Simulation summary

* Ca3ZnO (Pm-3m), -1% biaxial strain in the (110) plane: HSE calculated band gap 0.00 eV
* GaAl5P5Sb (P3m1): HSE calculated band gap 0.52 eV
* FePdS2 (P-6m2), -3% uniaxial strain along [0001]: HSE calculated band gap 0.00 eV
* dilead molybdate (Pb2MoO5) (I4mm): HSE calculated band gap 3.38 eV; vs measured: Pb2MoO5 (C2/m): band gap 4.25 eV (single crystal, optical absorption edge)
* TaNiCo4 (F-43m), on the lattice of TaIrCo4: BLYP calculated band gap 0.00 eV
* In3BN2P2 (P3m1), at 3 GPa: HSE calculated band gap 0.00 eV
* GaAl2N3 (Imm2): TASK calculated band gap 4.59 eV; vs measured: GaAl2N3 (alloy, P63mc): band gap 4.87 eV (film, optical transmittance and reflectance)
* LaAu (P63/mmc): r2SCAN+rVV10 calculated band gap 0.00 eV
* Rb2SiH6 (Fm-3m), -3% biaxial (111) strain at constant perpendicular cell length: r2SCAN0 calculated band gap 4.27 eV
* NbMoTe4 (P-3m1), (0001)-plane biaxial strain: -1%: HSE calculated band gap 0.00 eV
* Fr8ZrSnTe8 (Amm2): EV93 calculated band gap 1.77 eV
* Ca3Ga4Si2 (C2/m), +2% [100] uniaxial strain: GAM calculated band gap 0.00 eV
* Be2F3I (Cm): rev-vdW-DF2 calculated band gap 4.63 eV
* beta-titanium: LDA calculated band gap 0.00 eV; vs measured: band gap 0 eV (β (bcc), metallic, no gap)
* Si2GeSn (Pmm2): B3PW91 calculated band gap 1.07 eV
* Ni4BGe (P4/mmm): LDA calculated band gap 0.00 eV
* Mg2NbO3 (P-3m1): rSCAN calculated band gap 0.00 eV
* Sc4InC2Pb (P-6m2): HSE calculated band gap 0.00 eV
* Sc3Pd2In4 (P-6): HSE calculated band gap 0.00 eV
* CrB-type ScSi (Cmcm), +3% biaxial strain in the (100) plane: HSE12s calculated band gap 0.00 eV; vs measured: unstrained ScSi (Cmcm): band gap 0 eV (metallic, no gap)
* C4H10Cl2N10Zn (C2/c): HSE06+D3 calculated band gap 5.78 eV
* PbAl2ZrO6 (R32): HSE calculated band gap 3.31 eV
* TaNbTe (P4mm): HSE06+D3(BJ) calculated band gap 0.00 eV
* TiZnGa2 (P4/mmm): HSE03 calculated band gap 0.00 eV